Calculated properties

Calculations on a sheet of Janus SnSSe [P3m1] (1 layer) with HSE06@PBE yield a calculated smallest direct gap of 2.098 eV.
Calculations on a sheet of SnPtSe4 [P21/m] (1 layer) with HSE06@PBE yield a calculated smallest direct gap of 1.797 eV.
Calculations on the (11-20) surface of GaAl$_{2}$P$_{3}$ [#156] (5.8 Å film) with PBE0@PBE yield a calculated smallest direct gap of 1.913 eV.
Calculations on the (11-20) surface of SrGeTeS$_{6}$ [#149] (12.7 Å film) with r2SCAN (remark: doubtful: the cells may differ in a second way, such as a distortion that only some of them made, so their differences needn't come from the stated change) yield a calculated smallest direct gap of 1.953 eV.
With HSE06@PBE, we obtain for the (11-20) surface of B2NP [P3m1] (8.7 Å film) a calculated smallest direct gap of 1.769 eV.
Calculations on the (001) surface of scheelite lanthanum niobate (8.8 Å film) with LDA yield a calculated smallest direct gap of 3.868 eV. Measurements on bulk LaNbO4 (monoclinic fergusonite, C2/c) find a band gap of 4.35 eV (powder, UV-vis diffuse reflectance).
With SCAN, we obtain for the (100) surface of RbGeCl$_{3}$ (rubidium germanium chloride) [#11] (16.4 Å film) a calculated smallest direct gap of 4.116 eV. In the lab, bulk RbGeCl3 (P21/m) shows an optical gap of 3.9 eV (powder, UV-visible absorption edge).
Calculations on the (11-20) surface of Ca$_{2}$NI [#166] (7.5 Å film) with HSE06@PBE yield a calculated smallest direct gap of 2.291 eV.
With PBE, we obtain for ZnWO4 [P2/c] a calculated smallest direct gap of 2.961 eV.
Calculations on the (100) surface of In$_{2}$Ga$_{3}$As$_{5}$ [#5] (18.5 Å film) with HSE06@PBE yield a calculated smallest direct gap of 1.399 eV. As measured, Ga0.6In0.4As (alloy, F-43m) has a band gap of 0.9 eV (polycrystal, direct, n-type, extrapolated to 0 K, optical absorption).
With optB88-vdW, we obtain for Sr2HfZrO6 [I4/m] a calculated smallest direct gap of 3.944 eV.
With rSCAN, we obtain for Ba$_{2}$Te$_{3}$ [#109] a calculated smallest direct gap of 0.302 eV.
With LDA, we obtain for the (11-20) surface of CuPt-ordered InAlP$_{2}$ [#160] (6.0 Å film) a calculated smallest direct gap of 0.551 eV. Experimentally, Al0.5In0.5P (alloy, F-43m) has a smallest direct gap of 2.69 eV (film, 5 K).
Calculations on ScInN$_{2}$ [#166] with HSE06 yield a calculated smallest direct gap of 3.788 eV.
Calculations on low cristobalite (silicon dioxide) with PBE yield a calculated smallest direct gap of 5.622 eV. As measured, SiO2 (P42/mnm) has an optical gap of 8.75 eV (single crystal, 290 K, optical absorption threshold).
With PBE0@PBE, we obtain for the (11-20) surface of Sr$_{2}$F$_{3}$Cl [#160] (6.3 Å film) a calculated smallest direct gap of 6.910 eV.
Calculations on the (11-20) surface of CdSnSb2 [R3m] (4.7 Å film) with PBE yield a calculated smallest direct gap of 0.767 eV.
Calculations on a 2D form of delta-gallium(II) selenide (3 layers) with HSE06@PBE yield a calculated smallest direct gap of 1.967 eV. As measured, GaSe (P63mc) has a band gap of 3.5 eV (film, 1 layer, 77 K, scanning tunnelling spectroscopy).
With HSE06@PBE, we obtain for the (11-20) surface of Al$_{2}$PAs [#156] (3.9 Å film) a calculated smallest direct gap of 3.006 eV.
With HSE06, we obtain for the (11-20) surface of MgZnO$_{2}$ [#160] (8.1 Å film) a calculated smallest direct gap of 3.659 eV. In experiments on MgZnO2 (alloy, P63mc), the band gap is 4.5 eV (film).
With PBEsol, we obtain for the (010) surface of Cd$_{3}$HgTe$_{4}$ [#8] (4.6 Å film) a calculated smallest direct gap of 2.044 eV. As measured, Cd0.75Hg0.25Te (alloy, F-43m) has an optical gap of 1.15 eV (film, electrodeposited as x = 0.72, annealed at 300 C with Hg loss, optical absorption).
With PBEsol, we obtain for the (100) surface of HInO$_{2}$ [#31] (4.9 Å film) a calculated smallest direct gap of 1.560 eV. Measurements on HInO2 (Pmn21) find an optical gap of 3.7 eV (at an unstated temperature, by diffuse reflectance, on a powder).
With PBE+D3(BJ), we obtain for KSbO2 [C2/c] a calculated smallest direct gap of 1.846 eV.
Calculations on the (001) surface of tetragonal tin(II) fluoride (8.2 Å film) with LDA yield a calculated smallest direct gap of 4.292 eV.